DFT results

When Li₄OsH₆ [R3̄c, No. 167] is calculated with LDA, the theoretical largest energy gap near the Fermi level is 2.597 eV and the theoretical E_LUMO − E_HOMO is 2.597 eV.

We ran r²SCAN on a neutral vacant Si site (Va_Si) in Cu₂In₂SiS₆ [Cc, No. 9] (periodic cell with 44 atoms) and found that its theoretical largest energy gap near the Fermi level is 0.851 eV and its theoretical E_LUMO − E_HOMO is 0.000 eV.

We ran HSE06 on Na₂ScCrSe₄ [P2/m, No. 10] and found that its theoretical largest energy gap near the Fermi level is 1.272 eV, its theoretical E_LUMO − E_HOMO is 1.272 eV and its largest local spin magnetic moment μ_spin is 3.191 μ_B.

We ran optB88-vdW on a neutral vacant Cd site (Va_Cd) (site 3 of 3) in Cd₃Zn₄Te₇ [P1, No. 1] (periodic cell with 42 atoms) and found that its theoretical largest energy gap near the Fermi level is 0.971 eV and its theoretical E_LUMO − E_HOMO is 0.000 eV.

We ran GGA-PBEsol on As incorporated on the Se sublattice (As_Se) in SrLaAgSSe₂ [Cmcm, No. 63] (on 1 of 12 sublattice sites) (remark: doubtful) and found that its theoretical largest energy gap near the Fermi level is 1.091 eV.

We ran vdW-DF-cx on Li2TiF6 [P42/mnm] and found that its theoretical largest energy gap near the Fermi level is 4.651 eV and its theoretical E_LUMO − E_HOMO is 4.651 eV.

When a neutral vacant Ti site (Va_Ti) in a sheet of ZrTi₂Sn₂Se₁₀ (periodic cell with 30 atoms) is calculated with HSEsol (remark: doubtful: the moment doesn't fit the electron count, so bands are partly filled on this k-mesh), the theoretical largest energy gap near the Fermi level is 0.459 eV, the theoretical E_LUMO − E_HOMO is 0.000 eV, the net magnetic moment of the simulation cell (spin only) is 1 μ_B and the largest local spin magnetic moment μ_spin is 0.297 μ_B.

We ran LDA on Pt incorporated on the Ru sublattice (Pt_Ru) in a sheet of RuI₃ (on 1 of 8 sublattice sites) and found that its theoretical largest energy gap near the Fermi level is 0.318 eV and its theoretical E_LUMO − E_HOMO is 0.019 eV.

When a neutral O vacancy (next to 1 Hf and 2 Sn) in HfSnO4 [I-4m2] (30-atom cell) is calculated with GGA-PBEsol, the theoretical largest energy gap near the Fermi level is 1.761 eV and the theoretical E_LUMO − E_HOMO is 1.761 eV.

We ran HSE06 on Mg₇ReP₄N₁₂ [P1, No. 1] (short dopant–dopant distance) and found that its theoretical largest energy gap near the Fermi level is 1.353 eV, its theoretical E_LUMO − E_HOMO is 1.353 eV and its pair interaction energy (negative = attractive) is -1.379 eV.

When Ru incorporated on the Si sublattice (Ru_Si) in chalcopyrite ZnSiP₂ (on 1 of 10 sublattice sites) is calculated with r²SCAN+D3(BJ)-ATM, the theoretical largest energy gap near the Fermi level is 0.975 eV and the theoretical E_LUMO − E_HOMO is 0.975 eV. Experimentally, undoped ZnSiP2 (I-42d) has a band gap of 2.07 eV (experimental pseudodirect gap quoted from Landolt-Börnstein).

We ran r²SCAN0 on S substituting for As (site 1 of 2) in InAl4As2Sb3 [R3m] (12.5% S) and found that its theoretical largest energy gap near the Fermi level is 0.262 eV and its theoretical E_LUMO − E_HOMO is 0.000 eV.

When a neutral In vacancy (next to 1 In and 3 Te) in a sheet of In2TeSe (36-atom cell) is calculated with TM, the theoretical largest energy gap near the Fermi level is 0.787 eV and the theoretical E_LUMO − E_HOMO is 0.000 eV.

When a freestanding sheet of CoAlCl₆ is calculated with HSE06, the theoretical largest energy gap near the Fermi level is 3.647 eV and the theoretical E_LUMO − E_HOMO is 3.647 eV.

When Bi incorporated on the Mg sublattice (Bi_Mg) in MgCd₃S₂Se₂ [R3m, No. 160] (on 1 of 4 sublattice sites) is calculated with DD-r²SCANH (remark: doubtful), the theoretical largest energy gap near the Fermi level is 1.088 eV.

We ran GGA-PBEsol on Pd incorporated on the Cu sublattice (Pd_Cu) in 2H delafossite CuAlO₂ (on 1 of 8 sublattice sites) (remark: doubtful: the moment doesn't fit the electron count, so bands are partly filled on this k-mesh) and found that its theoretical largest energy gap near the Fermi level is 1.225 eV and its theoretical E_LUMO − E_HOMO is 0.000 eV.

We ran PBE0 on Ba₂ZnN₂ [I4/mmm, No. 139] and found that its theoretical largest energy gap near the Fermi level is 1.995 eV and its theoretical E_LUMO − E_HOMO is 1.995 eV.

When Se incorporated on the Te sublattice (Se_Te) in Ga₂S₂Te [I4₁md, No. 109] (on 1 of 6 sublattice sites) is calculated with BEEF-vdW, the theoretical largest energy gap near the Fermi level is 2.137 eV and the theoretical E_LUMO − E_HOMO is 2.137 eV.

We ran GGA-PBEsol on As₂S₅ [Fdd2, No. 43] and found that its theoretical largest energy gap near the Fermi level is 1.954 eV and its theoretical E_LUMO − E_HOMO is 1.954 eV. In the lab, As2S5 (amorphous) shows an optical gap of 2.2 eV (optical absorption edge).

We ran rVV10 on a neutral H interstitial (Hᵢ) in Al₂CO [I4̄2d, No. 122] (periodic cell with 32 atoms) and found that its theoretical largest energy gap near the Fermi level is 1.913 eV and its theoretical E_LUMO − E_HOMO is 0.000 eV.

We ran HSE06 on Ga incorporated on the Si sublattice (Ga_Si) (site 1 of 6) in SnGe₃Si₆ [Imm2, No. 44] (on 1 of 18 sublattice sites) and found that its theoretical largest energy gap near the Fermi level is 0.427 eV and its theoretical E_LUMO − E_HOMO is 0.000 eV.

When Sr2Ta2O7 [Cmcm] is calculated with HLE16, the theoretical largest energy gap near the Fermi level is 2.849 eV and the theoretical E_LUMO − E_HOMO is 2.849 eV. Experiment gives Sr2Ta2O7 (Cmcm) a band gap of 4.6 eV (powder).

When S incorporated on the Se sublattice (S_Se) in MgIn₂Se₄ [I4̄2m, No. 121] (dopant: S, 12.5%) is calculated with HSE06, the theoretical largest energy gap near the Fermi level is 2.028 eV and the theoretical E_LUMO − E_HOMO is 2.028 eV.

We ran r²SCAN on Ru substituting for Ta in Ba2BiTaO6 [R-3] (1 in 4) and found that its theoretical largest energy gap near the Fermi level is 0.982 eV and its theoretical E_LUMO − E_HOMO is 0.982 eV. Measurements on Ba2BiTaO6 (R-3) find a band gap of 3.2 eV (film, 40 nm, optical absorption).

When Be incorporated on the Mg sublattice (Be_Mg) (6-fold site) in Mg₂PdO₄ [Imma, No. 74] (on 1 of 16 sublattice sites) is calculated with HSE06, the theoretical largest energy gap near the Fermi level is 2.498 eV and the theoretical E_LUMO − E_HOMO is 2.498 eV.

We ran HSE06 on neutral Te on the S site (Te_S) in Mg₂STe [I4̄2d, No. 122] (periodic cell with 32 atoms) and found that its theoretical largest energy gap near the Fermi level is 3.174 eV and its theoretical E_LUMO − E_HOMO is 3.174 eV.

We ran GGA-PBEsol on ZnInAsTe [R3m, No. 160] and found that its theoretical largest energy gap near the Fermi level is 0.235 eV and its theoretical E_LUMO − E_HOMO is 0.235 eV.

When a neutral vacant Cd site (Va_Cd) (site 3 of 3) in Mg₂Cd₅HgTe₈ [Cm, No. 8] (periodic cell with 32 atoms) is calculated with HSE06, the theoretical largest energy gap near the Fermi level is 1.595 eV and the theoretical E_LUMO − E_HOMO is 0.000 eV.

We ran r²SCAN+D3(BJ)-ATM on SrAg6F8 [R-3] and found that its theoretical largest energy gap near the Fermi level is 1.187 eV and its theoretical E_LUMO − E_HOMO is 1.187 eV.

When Y₃Sc₄N₇ [R3̄m, No. 166] is calculated with HSE06, the theoretical largest energy gap near the Fermi level is 0.891 eV and the theoretical E_LUMO − E_HOMO is 0.891 eV.

When N incorporated on the S sublattice (N_S) (site 3 of 7) in a sheet of W₅S₇Se₃ (on 1 of 14 sublattice sites) is calculated with LDA, the theoretical largest energy gap near the Fermi level is 1.073 eV and the theoretical E_LUMO − E_HOMO is 0.000 eV.

When Sb substituting for Hg in HHgOF [P212121] (1 in 8) is calculated with LDA, the theoretical largest energy gap near the Fermi level is 1.401 eV and the theoretical E_LUMO − E_HOMO is 0.000 eV.